Calculated properties

Crystal & Space group & Case & Functional & Calculated E_g [eV] & expt. \\
\hline
SiGe & R-3m, #166 & - & GW (G0W0@PBE) & 0.92 & Si0.5Ge0.5 (alloy, amorphous): optical gap = 1.45 eV (film, hydrogenated a-Si,Ge:H, about 50 at.% Ge, glow discharge, Tauc plot) \\
HfZrO₄ & Pc, #7 & -1.6% uniaxial strain parallel to [001] & PBEsol & 3.90 & - \\
In₅P₃As₂ & Cm, #8 & -1% uniaxial strain parallel to [001] & r2SCAN & 0.62 & In5P3As2 (alloy, F-43m): band gap = 0.93 eV (film, 4 K, photoluminescence) \\
trigonal Se & - & ε_biax = +1.2% in the (11-20) plane & PBE+D3 & 0.49 & unstrained Se (P3121): band gap = 1.8 eV (0 K) \\
ReO3-type WO₃ & - & +1% biaxial (001) strain at constant perpendicular cell length & GW (G0W0@PBE) & 0.97 & unstrained WO3 (phase not stated): band gap = 2.8 eV (orthorhombic) \\
Sc2InGaO6 & R3 & -1% biaxial strain in the (11-20) plane & HSE06+D3(BJ)-ATM & 5.47 & - \\
MgCdNF & P3m1 & - & HSE06 & 0.24 & - \\
Cd₄S₃Se & P-43m, #215 & under uniaxial strain of +2% in the [110] direction, other dimensions fixed & GLLB-SC & 1.85 & - \\
WSeTe & P-6m2 & - & PBE & 0.55 & - \\
SnSi₃C₄ & P-43m, #215 & - & GW (G0W0@PBE) & 2.42 & - \\
ScV2N2Br & P-6m2 & - & WC & 0.00 & - \\
WSSe & P-6m2, #187 & P-6m2 chemical order, 5% hetero-pairs & HSE06 & 1.07 & WSSe (P3m1): optical gap = 1.89 eV (film, 1 layer, 4 K, reflectance contrast and photoluminescence) \\